HSE predicts that orthorhombic germanium selenide (Cmcm, #63) has a calculated smallest direct band-gap energy Eg,dir of 1.13 eV. As measured, GeSe (Pnma) has a smallest direct gap of 1.15 eV (single crystal, room-temperature absorption).